DFT results

When Ag2CoBi in Fm-3m, no. 225 (lattice fixed to that of Ag2CoSn) is calculated with GGA-PBE, the average distance from each atom to its closest neighbor is 2.846 Å and the mean bond length between the Bi site and its 8 nearest neighbours is 2.846 Å. We ran GGA-PBE on dimolybdenum nitride in I41/amd, no. 141 (under biaxial strain of -1% in the (110) plane) and found that its DOS within ~0.2 eV of EF is 0.687 states/eV per atom, its elastic strain energy is 3.833 meV per atom and its mean biaxial stress (tension positive) is -5.048 GPa. When cobalt monoxide in R3m, no. 160 (-3% (0001) biaxial strain, out-of-plane dimension fixed) is calculated with MACE-MPA-0 (machine-learned potential) (remark: doubtful), the elastic strain energy is 25.00 meV per atom and the mean biaxial stress (tension positive) is -10.93 GPa. We ran vdW-DF-C09 on ordered Sn0.5Ge0.5 in P63/mmc, no. 194 and found that its lowest zone-centre optic mode frequency (negative when imaginary) is 69.48 1/cm. We ran PW91 on löllingite-type ruthenium diarsenide and found that its lowest zone-centre optic mode frequency (negative when imaginary) is 125.1 1/cm. When unstrained CuCl (cubic (Td), F-43m) is measured, the electron mass is 0.4 m_e (single crystal). When beta-cuprous chloride (uniaxial [1-100] strain of -1.6%) is calculated with revPBE, the conduction-band effective mass is 0.29 m_e. We ran PW91 on BiFe2SbO6 in Cm, no. 8 (under biaxial strain of +1% in the (100) plane) and found that its magnetization M is 1.00 μB/atom. When VMoAs2 in P3m1 is calculated with PET-OMat-S (machine-learned potential), the K0 is 154 GPa. We ran r2SCAN meta-GGA on ScTaO4 in Pnc2 (+1.6% uniaxial strain along [001], other dimensions held) and found that its theoretical minimum direct band gap is 4.166 eV. We ran GGA-PBE on hcp cobalt (remark: without LO-TO splitting) and found that its maximum zone-center phonon frequency (no LO-TO splitting) is 236 1/cm. Measurements on unstrained CaFCl (rorisite, P4/nmm) find a refractive index of 1.668 (at 589 nm, in the basal plane). We ran DFT-LDA on CaFCl in P4/nmm, no. 129 (under biaxial strain of -0.75% in the (001) plane) and found that its lowest zone-centre optic mode frequency (negative when imaginary) is 155.1 1/cm, its average electronic part of the relative permittivity is 3.262, its orientationally averaged refractive index in the long-wavelength limit is 1.806 and its ne − no is -0.034. We ran revPBE on BeZnSe2 in P3m1, no. 156 (+3% shear, axes [0001] and [11-20]) (remark: doubtful) and found that its lowest zone-centre optic mode frequency (negative when imaginary) is 70.93 1/cm. When Ba3ZrSn2O9 in Cmmm, no. 65 is calculated with MACE-MPA-0+D3(BJ) (machine-learned potential), the lowest zone-centre optic mode frequency (negative when imaginary) is 77.80 1/cm. When ordered Hf0.75Zr0.25N in C2/m, no. 12 (uniaxial [001] strain of +1%) is calculated with GGA-PBEsol, the largest Hf–ligand distance in the first coordination shell is 2.253 Å and the ⟨ε⊥⟩ is -0.282 %. When Al5GaN6 in P31m, no. 157 is calculated with PBE0@PBE, the theoretical minimum direct band gap is 5.591 eV. When FeSi-type ruthenium monosilicide in P213, no. 198 is calculated with MACE-MPA-0 (machine-learned potential), the V/N is 13.2 Å³/atom. When RuNiSi2 in P21, no. 4 (+2% (001) biaxial strain, out-of-plane dimension fixed) is calculated with MACE-MPA-0 (machine-learned potential), the elastic strain energy is 12.47 meV per atom and the mean biaxial stress (tension positive) is 7.659 GPa. We ran r2SCAN+D3(BJ) on ordered HgCl0.5I0.5 in I4mm, no. 107 (uniaxial [110] strain of +2%) (remark: without LO-TO splitting) and found that its maximum zone-center phonon frequency (no LO-TO splitting) is 250 1/cm. We ran r2SCAN meta-GGA on SnPbSi in Cm, no. 8 and found that its DOS within ~0.2 eV of EF is 0.090 states/eV per atom. When RuCo4Si10 in Immm (-1.5% biaxial strain in the (001) plane) is calculated with GGA-PBE, the DOS within ~0.4 eV of EF is 0.415 states/eV per atom, the elastic strain energy is 5.054 meV per atom and the mean biaxial stress (tension positive) is -4.171 GPa. When β-TaNO in P21/c, no. 14 (-4.5% (001) biaxial strain, out-of-plane dimension fixed) is calculated with GGA-PBE, the mh* (harmonic average over directions) is 1.191 m_e, the elastic strain energy is 103.4 meV per atom and the mean biaxial stress (tension positive) is -36.98 GPa. We ran rev-vdW-DF2 on GaAl2BN4 in Pmm2, no. 25 (under an applied pressure of 4 GPa) and found that its lattice constant a is 2.962 Å, its unit-cell parameter b is 6.203 Å, its c-axis length is 5.279 Å, its mass density is 3.262 g/cm3, its average distance from each atom to its closest neighbor is 1.667 Å and its minimum first-shell coordination distance d_min of B is 1.470 Å. We ran rSCAN on AuIn in R-3m and found that its DOS within ~0.2 eV of EF is 0.333 states/eV per atom and its average vF is 13.53 10⁵ m/s. When SnGeSi4N8 in Pm, no. 6 (uniaxial [001] strain of +1.5%) is calculated with GGA-PBEsol, the theoretical minimum direct band gap is 2.729 eV. When Ga2NSb in P3m1 is calculated with GGA-PBE, the V/N is 20.0 Å³/atom. We ran GGA-PBEsol on Sc2In2AlN5 in R3m, no. 160 (under biaxial strain of -1.2% in the (0001) plane) and found that its V/N is 10.9 Å³/atom. In the lab, TiO2 (Pbca) shows a = 5.145, b = 9.184, c = 5.447 Å (diffraction, on the paper's own axes). In the lab, unstrained TiO2 (brookite, Pbca) shows a density of 4.14 g/cm³ (printed as specific gravity). We ran GGA-PBE on brookite titania (under biaxial strain of +1.6% in the (010) plane) and found that its lattice constant a is 5.248 Å, its unit-cell parameter b is 9.097 Å, its c-axis length is 5.584 Å, its mass density is 3.980 g/cm3, its average distance from each atom to its closest neighbor is 1.885 Å and its minimum first-shell coordination distance d_min of O is 1.860 Å. When ScSn2BiO6 in Amm2 is calculated with GGA-PBEsol, the V/N is 14.8 Å³/atom. When Mo3Si3C5 in Cm, no. 8 is calculated with GGA-PBEsol, the V/N is 10.2 Å³/atom. When HgIn in R-3m (+2.4% biaxial strain in the (0001) plane) is calculated with r2SCAN meta-GGA (remark: doubtful: the k-mesh, or the interpolation on it, may be too coarse), the εzz (z normal to the (0001) plane) is -2.845 %. When CdSnS3 in R3m, no. 160 (uniaxial ε_[1-100] = +3%, ε⊥ = 0) is calculated with DFT-LDA, the DOS within ~0.2 eV of EF is 0.229 states/eV per atom, the elastic strain energy is 5.279 meV per atom and the uniaxial stress (tension positive) is 2.770 GPa. When hexagonal close-packed magnesium metal (under biaxial strain of -1.5% in the (10-10) plane) is calculated with GGA-PBE, the lowest zone-centre optic mode frequency (negative when imaginary) is 145.8 1/cm.